| Formula | Symmetry | System | Theory | Result | lab value |
|---|---|---|---|---|---|
| Sn2Cu5S7 | C2 | +2.4% biaxial strain in the (100) plane | r²SCAN | a-axis length 11.75 Å; b-axis length 5.518 Å; cell length c 8.706 Å; density 4.652 g/cm³; mean nearest-neighbour (NN) spacing 2.320 Å; minimum first-shell coordination distance d_min of Cu 2.292 Å | Sn2Cu5S7 (C2): a = 12.058, b = 5.406, c = 8.503 Å (293 K, synchrotron powder diffraction, on the paper's own axes) |
| 15R-ZnS | R3m | +4.5% biaxial strain in the (0001) plane, other dimensions held | PBEsol | computed lowest direct band-gap energy E_dir 1.643 eV | unstrained ZnS (cubic, F-43m): band gap = 3.8 eV (single crystal) |
| Ag2CuBi3 | P3m1 | - | r²SCAN | DOS within ~0.2 eV of EF 0.333 states/eV per atom | - |
| CaGeS2O8 | R-3m | - | LDA | V/N 11 Å3/atom | - |